DFT results

[DFT (PBE)] simple cubic Ge (Pm-3m): V/N = 19.9 Å^3/atom [measured: Ge (Fd-3m): volume = 22.64 Å³/atom (298 K, diffraction)]
[AM05] In3SbAs2 (P3m1): V/N = 30.5 Å^3/atom